Within DFT-r2SCAN, AlTa(PO4)2(SO4) in Cc is found to have a r2SCAN E_g w/o SOC of 3.99 eV. Within DFT-r2SCAN, In₃OCl₇ in P3m1 is found to have a r2SCAN E_g w/o SOC of 3.39 eV. Within DFT-r2SCAN, NaAcPdO₃ in Immm is found to have a r2SCAN E_g w/o SOC of 0.47 eV. In the lab, CH4ON2 (P-421m) shows an optical gap of 6.18 eV (optical data). Within DFT-r2SCAN, urea (CH₄ON₂) in P4̄2₁m is found to have a r2SCAN E_g w/o SOC of 5.63 eV. Within DFT-r2SCAN, SrCaMgF₆ in P3̄1c is found to have a r2SCAN E_g w/o SOC of 7.67 eV. K₃Y₃HfSe₈ in R3̄m was studied in DFT-r2SCAN, where its r2SCAN E_g w/o SOC equals 1.90 eV. Within DFT-r2SCAN, PdF₂ in P2₁/c is found to have a r2SCAN E_g w/o SOC of 0.82 eV. K₂AgRhCl₆ in P3̄m1 was studied in DFT-r2SCAN, where its r2SCAN E_g w/o SOC equals 1.60 eV. SrNbAsO6 in P312 was studied in DFT-r2SCAN, where its r2SCAN E_g w/o SOC equals 2.90 eV. Within DFT-r2SCAN, TlP₂ in P2₁/c is found to have a r2SCAN E_g w/o SOC of 0.28 eV. Within DFT-r2SCAN, C₁₀H₂₂N₄O₈ in P1 is found to have a r2SCAN E_g w/o SOC of 3.05 eV. AgInSnS4 in Imma was studied in DFT-r2SCAN, where its r2SCAN E_g w/o SOC equals 0.92 eV. In the lab, BaZn(SeO3)2 (monoclinic) shows an optical gap of 3.8 eV. BaZn(SeO₃)₂ in P2₁/c was studied in DFT-r2SCAN, where its r2SCAN E_g w/o SOC equals 4.28 eV. olivine-type NaLuGeO₄ was studied in DFT-r2SCAN, where its r2SCAN E_g w/o SOC equals 4.25 eV. C₁₇H₁₆O₄ in P1 was studied in DFT-r2SCAN, where its r2SCAN E_g w/o SOC equals 3.16 eV. Experimentally, Y2SiO5 (C2/c) has an optical gap of 6.69 eV (8 K). Within DFT-r2SCAN, X2-Y₂SiO₅ is found to have a r2SCAN E_g w/o SOC of 5.46 eV.